Computed values

1. ordered CdS0.75Te0.25 (Cm, monoclinic): Stillinger-Weber (force field) (remark: without LO-TO splitting) maximum zone-center phonon frequency (no LO-TO splitting) 367 cm^-1
2. ordered In0.5Ga0.5Se0.75Te0.25 (P3m1, trigonal), under biaxial strain of -2.4% in the (0001) plane: PBE+D4 calculated smallest valence-to-conduction band gap at the same k-point 0.740 eV
3. Ga3Al2BN6 (Cm, monoclinic): optB88-vdW (remark: doubtful: it includes the strain energy of another functional's geometry) formation energy -0.93 eV atom⁻¹
4. CsCl (F-43m, cubic): PBEsol (remark: without LO-TO splitting) maximum zone-center phonon frequency (no LO-TO splitting) 113 cm^-1 [experiment: CsCl (Pm-3m): highest zone-centre phonon 101 cm⁻¹ (film, far-infrared transmission)]